Relaxed structures from a DFT study of Au on Si's site in GeSi (F-43m)

They can include metastable forms and reference structures, such as a clean host or a free molecule. Learned potentials proposed many of the starting structures, and made any amorphous part.

A periodic cell (AuGe27Si26, charge -1), relaxed in DD-RSH-CAM with forces of up to 0.16 eV/Å left:
54
Lattice="-8.3202 0 8.3202 0 8.3202 8.3202 -8.3202 8.3202 0" pbc="T T T"
Ge -2.773 5.53 2.773
Ge -8.319 5.568 2.772
Ge -5.518 8.296 2.816
Si -9.62 9.69 4.08
Si -4.155 4.144 4.16
Si -6.877 6.911 4.164
Ge -11.09 5.546 5.547
Ge -5.54 5.532 5.543
Ge -8.281 8.31 5.527
Ge -11.094 11.057 5.543
Ge -8.329 13.849 5.546
Si -6.956 4.192 6.92
Si -4.148 6.931 6.919
Si -9.724 6.976 6.917
Si -6.924 9.714 6.932
Si -9.711 12.457 6.929
Si -12.561 9.689 7.013
Ge -13.864 5.568 8.319
Ge -8.338 5.581 8.3
Ge -5.538 8.313 8.314
Ge -0.022 8.291 8.274
Ge -8.31 11.091 8.328
Ge -11.091 13.849 8.312
Ge -5.607 2.919 8.371
Ge -11.115 8.313 8.358
Si -9.708 15.231 9.646
Si -9.704 4.183 9.686
Si -6.931 6.938 9.706
Au -15.253 9.627 9.705
Si -9.707 9.715 9.714
Si -4.155 9.717 9.697
Si -12.473 12.509 9.732
Si -6.931 12.501 9.706
Si -12.479 6.917 9.763
Ge -8.245 2.92 11.048
Ge -8.324 8.312 11.099
Ge -2.744 8.316 11.053
Ge -11.108 11.078 11.108
Ge -5.551 11.092 11.085
Ge -13.841 13.908 11.116
Si -9.719 6.931 12.488
Si -12.483 9.66 12.479
Si -6.938 9.716 12.48
Si -15.222 12.517 12.497
Si -9.702 12.48 12.476
Si -12.454 15.301 12.498
Ge -11.092 8.346 13.865
Ge -5.582 8.311 13.887
Ge -13.848 11.08 13.856
Ge -8.332 11.079 13.881
Si -15.308 15.223 15.24
Si -9.697 9.657 15.255
Si -12.477 12.48 15.26
Ge -11.068 11.077 16.627
